We ran PET-OMat-S (machine-learned potential) on PtIrGeSi (#31) and found that its bulk modulus B0 is 180 GPa. When gray tin (Sn) is calculated with BLYP (remark: without LO-TO splitting), the highest phonon wavenumber at q = 0 (without LO–TO splitting) is 162 cm⁻¹. Experimentally, Sn (diamond cubic (alpha-Sn), Fd-3m) has a highest zone-centre phonon of 198 cm⁻¹ (film, 300 K, Raman spectroscopy). When InScZnO4 (#160) (+1.6% biaxial strain in the (11-20) plane) is calculated with DFT-PBEsol, the directionally averaged hole effective mass (harmonic mean) is 1.792 m_0, the E_strain is 3.993 meV/atom and the mean in-plane stress (negative in compression) is 3.344 GPa. We ran DFT-PBEsol on half-Heusler HfNiSi (-1.5% biaxial strain in the (001) plane) (remark: without LO-TO splitting) and found that its highest phonon wavenumber at q = 0 (without LO–TO splitting) is 330 cm⁻¹. When PdAuSn6Bi2 (#3) (+1.2% biaxial strain in the (100) plane) is calculated with DFT-PBEsol, the lattice parameter along the a axis is 6.526 Å, the length of lattice vector b is 6.637 Å, the cell parameter along the c axis is 6.765 Å, the density is 9.329 g/cm^3, the avg. NN distance rNN is 2.832 Å and the shortest bond length from Pd to its first coordination sphere is 2.778 Å. When TaAs (#109) is calculated with DFT-r2SCAN (remark: without LO-TO splitting), the highest phonon wavenumber at q = 0 (without LO–TO splitting) is 258 cm⁻¹. In experiments on it, the highest zone-centre phonon is 260.9 cm⁻¹ (non-centrosymmetric body-centred tetragonal, single crystal, 300 K, polarized Raman scattering). We ran DFT-PBE on β-Si3N4 (#176) (+1.5% uniaxial strain along [11-20]) and found that its mean atomic volume is 10.7 A^3/atom. Experimentally, unstrained Si3N4 (P63/m) has a volume of 10.40 Å³/atom (295 K, diffraction). We ran DFT-PBEsol on theta-Al2O3 (-3% biaxial strain in the (001) plane, other dimensions held) and found that its computed bandgap energy is 5.06 eV. In the lab, unstrained Al2O3 (θ, C2/m) shows a band gap of 7.4 eV. When rock salt NaBr (#225) (+4.5% biaxial strain in the (001) plane, other dimensions held) is calculated with GW (G0W0@PBE), the computed lowest direct band-gap energy E_dir is 6.296 eV. When unstrained NaBr (NaCl structure, Fm-3m) is measured, the band gap is 7.5 eV. When YSn3 (#225) is calculated with DFT (LDA), the density of electronic states g(E) within roughly 0.2 eV on either side of the Fermi level is 0.714 states/eV per atom and the mean magnitude of the group velocity on the Fermi surface is 6.079 10⁵ m/s. When a freestanding sheet of GaTe (on the lattice of GaSe) is calculated with PBEsol+D3, the electron affinity χ is 3.62 eV. When HfPtS2Se2 (#156) is calculated with GLLB-SC (remark: doubtful: the result may have an error that comes from the set-up or the analysis), the CBM effective mass is 0.60 m_0. We ran DFT-PBE on a freestanding sheet of TaWSe4 (on the lattice of TaWS4) and found that its computed bandgap energy is 0.00 eV. When Hf2Nb3SiCN3 (#44) is calculated with PET-MAD-S 1.6 (machine-learned potential), the min. optical phonon freq. at Γ (imag. as negative) is -41.15 cm⁻¹. When Co4GeP (P-6m2) is calculated with RPBE, the computed bandgap energy is 0.00 eV. We ran DFT-PBE on CrVSe2Te2 (#187) (-3% biaxial strain in the (0001) plane) and found that its net magnetic moment μ is 0.13 Bohr magnetons per atom. When paraelectric LiTaO3 (-2.25% uniaxial strain along [1-100]) is calculated with DFT-PBEsol, the E_strain is 4.134 meV/atom and the uniaxial stress (tension positive) is -5.576 GPa. When pyrochlore In2Ge2O7 (at 4 GPa) is calculated with DFT-PBEsol, the lattice parameter along the a axis is 9.707 Å, the density is 7.071 g/cm^3, the avg. NN distance rNN is 1.942 Å, the shortest bond length from Ge to its first coordination sphere is 1.882 Å, the longest Ge–X distance (X = first-shell neighbor) is 1.882 Å and the ΔV/V is -1.787 %. We ran DFT-PBEsol on monoclinic WP2 (+3% uniaxial strain along [010], other dimensions held) and found that its avg. NN distance rNN is 2.393 Å, its shortest bond length from P to its first coordination sphere is 2.203 Å and its longest P–X distance (X = first-shell neighbor) is 2.766 Å. When In2HfMnSi2 (#164) is calculated with DFT-PBE, the density of electronic states g(E) within roughly 0.2 eV on either side of the Fermi level is 0.662 states/eV per atom, the spin polarization around the Fermi energy is -30.77 % and the largest local magnetic moment (spin contribution) is 3.379 μ_B. We ran DFT (LDA) on Ga2AlBN4 (#6) (-1% biaxial strain in the (001) plane) and found that its mean atomic volume is 9.3 A^3/atom. When AlB2N3 (#38) is calculated with PBE0@PBE, the computed bandgap energy is 5.19 eV. We ran PET-MAD-S 1.6 (machine-learned potential) on In4Al4P4Sb3As (#160) (+1% biaxial strain in the (0001) plane, other dimensions held) (remark: without LO-TO splitting) and found that its highest phonon wavenumber at q = 0 (without LO–TO splitting) is 407 cm⁻¹. When InAl3P3As (#25) is calculated with DFT-PBE, the computed bandgap energy is 1.43 eV. We ran DFT-PBEsol on Li2AuSn (F-43m) and found that its density of electronic states g(E) within roughly 0.2 eV on either side of the Fermi level is 0.250 states/eV per atom and its mean magnitude of the group velocity on the Fermi surface is 10.62 10⁵ m/s. When GeSiO4 (Cmmm) (-2.4% uniaxial strain along [100]) is calculated with DFT-r2SCAN (remark: without LO-TO splitting), the highest phonon wavenumber at q = 0 (without LO–TO splitting) is 936 cm⁻¹. When a sheet of In2Te3 is calculated with DFT-r2SCAN, the work function Φ is 5.65 eV. When AuAg7InSn (Pm) (+0.8% uniaxial strain along [001]) is calculated with DFT-r2SCAN, the density of electronic states g(E) within roughly 0.2 eV on either side of the Fermi level is 0.295 states/eV per atom, the E_strain is 0.135 meV/atom and the uniaxial stress (tension positive) is 0.466 GPa. When Sb2Se2Te (R-3m) (+2% biaxial strain in the (0001) plane, other dimensions held) is calculated with PBE+D3(BJ), the avg. NN distance rNN is 2.905 Å, the shortest bond length from Se to its first coordination sphere is 2.841 Å and the longest Se–X distance (X = first-shell neighbor) is 2.841 Å. When CoGe2 (#64) (at 8 GPa) is calculated with DFT-PBEsol, the longest Ge–X distance (X = first-shell neighbor) is 2.936 Å and the ΔV/V is -4.706 %. We ran DFT (LDA) on MnNiP (P-62m) (-3.6% biaxial strain in the (0001) plane) and found that its mean atomic volume is 10.2 A^3/atom. When 1T-PtSe2 (#164) (on the lattice of PtS2) is calculated with rSCAN, the density of electronic states g(E) within roughly 0.2 eV on either side of the Fermi level is 0.207 states/eV per atom and the mean magnitude of the group velocity on the Fermi surface is 4.195 10⁵ m/s.